Simulation summary

When dizirconium silicide (I4/mcm, #140) (+0.8% biaxial strain in the (001) plane) is calculated with DFT-HSE06, the volume is 19.5 A^3/atom. As measured, unstrained Zr2Si (I4/mcm) has a volume of 19.29 Å³/atom (diffraction). When PdCu4Au (F-43m, #216) is calculated with PET-OMat-S (machine-learned potential) (remark: without LO-TO splitting), the highest Γ-point phonon frequency is 347 cm-1. We ran HISS on CaLa2GeN (P4/mmm) and found that its volume is 24.2 A^3/atom. We ran DFT-r2SCAN on Rh2HfSc (Fm-3m, #225) and found that its electronic DOS in a window of about ±0.4 eV centered on the Fermi energy is 0.671 states/eV per atom. When Ti2Pt2SnSi (P-4m2) is calculated with PET-OMAD-S (machine-learned potential), the frequency of the lowest Γ-point optical mode (negative values denote imaginary frequencies) is 99.78 cm-1. We ran DFT-r2SCAN on Li2MgSiSSe3 (Cm, #8) and found that its mass density is 3.093 g/cm3, its mean distance to the closest neighbouring atom is 2.308 Å, its lattice parameter a is 7.892 Å, its lattice parameter b is 7.979 Å, its c-axis lattice parameter is 6.908 Å and its interaxial angle β in the conventional cell is 124.2 degrees. We ran MS2 on Y3ScO (Pm-3m) and found that its volume is 23.0 A^3/atom. When Pt2CuRu3Zr3Sc3 (Imm2, #44) is calculated with DFT-HSE06, the electronic DOS in a window of about ±0.4 eV centered on the Fermi energy is 0.369 states/eV per atom and the energy of mixing ΔE_mix (reference states: ScZrRuPt and ScZrRuCu, both in space group F-43m) is -28.27 meV atom⁻¹.